First-principles data

| Compound | Space group | System | Functional | Remark | Result | observed |
|---|---|---|---|---|---|---|
| cubic Mg₃ZnO₄ | No. 221 | +2% (001) biaxial strain, out-of-plane dimension fixed | rigid-ion Morse (force field) | - | energy relative to the unstrained cell 8.792 meV/atom; mean in-plane stress, positive in tension 7.020 GPa | - |
| orthorhombic Zr₂TaSn | No. 63 | - | HSE06 | - | lowest optical phonon at the zone centre (negative if imaginary) 81.65 cm⁻¹ | - |
| tetragonal BaMo₂O₄ | No. 141 | constrained to the CaMo₂O₄ lattice | r2SCAN | - | lowest optical phonon at the zone centre (negative if imaginary) -253.4 cm⁻¹ | - |
| AlB2-type CrB₂ | No. 191 | biaxial ε∥ = +0.75%, (112̄0) plane | PBEsol+DMFT | - | largest lasting moment of a d shell in the paramagnet 1.105 μB; largest instantaneous moment of a d shell 2.173 μB; mass enhancement of the quasiparticles 2.708 | - |
| Pd2FeAu | P4/mmm | - | EAM (force field) | - | elastic constant C44 70.56 GPa; Poisson's ratio (Hill average) 0.382; longitudinal speed of sound in a polycrystal 4.180 km/s; transverse speed of sound in a polycrystal 1.827 km/s; elastic Debye temperature 251.9 K | - |
| Sc2In3AlN6 | Cmmm | - | LDA | - | hole mass (harmonic mean over directions) 0.525 m_e | - |
| In4N2PSb | P3m1 | - | GAM | - | volume 24 Å³ per atom | - |
| tetragonal Au₂CuSn | No. 123 | - | HSE06 | without LO-TO splitting | highest zone-center phonon 140 cm⁻¹ | - |
| tetragonal ZrNb₂W₃ | No. 123 | - | PBEsol | - | calculated band gap 0.0 eV | - |
| trigonal Hf₂SnPtTe₈ | No. 156 | - | rVV10 | - | density of states within about 0.4 eV of the Fermi level 0.379 states/eV per atom; shear modulus (Hill average) 15.57 GPa; Young's modulus (Hill average) 40.62 GPa; elastic constant C11 77.00 GPa; elastic constant C12 27.40 GPa; elastic constant C13 19.23 GPa | - |
| tetragonal In₃P₂Sb | No. 119 | pressure: 1 GPa | r2SCAN | - | lattice constant a 4.307 Å; lattice constant c 18.23 Å; density 5.185 g/cm³; mean distance to the nearest neighbour 2.607 Å; shortest distance from In to its first shell of neighbours 2.574 Å; longest distance from In to its first shell of neighbours 2.764 Å | - |
| tetragonal AgHg₂InSe₄ | No. 121 | -3% (001) biaxial strain, out-of-plane dimension fixed | r²SCAN+D3(BJ) | - | energy relative to the unstrained cell 19.30 meV/atom; mean in-plane stress, positive in tension -3.888 GPa | - |
| triclinic K₂Sb₂SSe₃ | No. 1 | - | PBEsol | doubtful | static dielectric constant 17 | - |
| Sc3GaO | Pm-3m | - | r²SCAN-L | - | volume 16 Å³ per atom | - |
| monoclinic RbCs₃KF₅ | No. 8 | - | HSE06 | - | transverse speed of sound in a polycrystal 1.696 km/s; elastic Debye temperature 192.1 K | - |
| Na2Li2CaP2 | R-3m | - | SG4 | doubtful | static dielectric constant 16 | - |
| orthorhombic Zn₃S₂Se | No. 36 | - | PET-OMat-S+D3(BJ) (machine-learned potential) | - | formation energy -0.8 eV per atom | - |
| hexagonal SrPdSb | No. 187 | +3% uniaxial strain parallel to [11̄00] | rev-vdW-DF2 | - | lowest optical phonon at the zone centre (negative if imaginary) 85.70 cm⁻¹ | - |
| orthorhombic SrSnPbTe₃ | No. 44 | - | PBEsol | - | electron effective mass 0.13 electron masses | - |
| ScGaAlN3 | I4mm | at 7.5 GPa | r2SCAN | without LO-TO splitting | highest zone-center phonon 766 cm⁻¹ | - |
| C15 TaCr₂ | - | -1% uniaxial strain parallel to [111] | PET-OMAD-S (machine-learned potential) | - | volume 13 Å³ per atom | unstrained TaCr2 (P63/mmc): volume = 14.11 Å³/atom (diffraction) |
| orthorhombic Ta₂NbWRu₂ | No. 65 | - | optPBE-vdW | - | calculated band gap 0.0 eV | - |
| cubic TaIrSi | No. 216 | biaxial ε∥ = -1.5%, (001) plane | PET-MAD-S 1.6 (machine-learned potential) | - | energy relative to the unstrained cell 7.276 meV/atom; mean in-plane stress, positive in tension -4.406 GPa | - |
| orthorhombic Mg₂SnO₄ | No. 55 | - | PET-OMAD-S+D3(BJ) (machine-learned potential) | - | energy relative to the Fd-3m structure -2.88 meV/atom | - |
| tetragonal PtHg₂Zn₃ | No. 123 | - | r²SCAN+SOC | - | calculated band gap 0.0 eV | - |
| monoclinic Cs₄AuCuAs₂ | No. 12 | -1.5% uniaxial strain parallel to [100] | HISS | - | calculated smallest direct gap 1.907 eV | - |
| AgZn2GaSe4 | I-42m | +2.4% uniaxial strain along [110] | r2SCAN | - | lowest optical phonon at the zone centre (negative if imaginary) 45.88 cm⁻¹ | - |
| monoclinic Co₂FeCu₇ | No. 6 | - | PET-OMat-S (machine-learned potential) | - | transverse speed of sound in a polycrystal 2.493 km/s; elastic Debye temperature 367.9 K | - |
| rhombohedral Ra₄AsP₃H₄ | No. 160 | - | r2SCAN | - | calculated band gap 1.2 eV | - |
| rhombohedral Al₂CO | No. 166 | - | LDA | - | electron effective mass 0.30 electron masses | - |
| rhombohedral AlB₄N₅ | No. 160 | pressure: 20 GPa | r2SCAN | - | lattice constant a 2.620 Å; lattice constant c 32.33 Å; density 3.634 g/cm³; mean distance to the nearest neighbour 1.546 Å; shortest distance from B to its first shell of neighbours 1.505 Å; longest distance from B to its first shell of neighbours 1.599 Å | - |
| orthorhombic Mo₂SbP | No. 31 | - | r2SCAN | - | electron-phonon coupling constant λ 0.563; electrons' mean free path at 300 K 3.095 nm | - |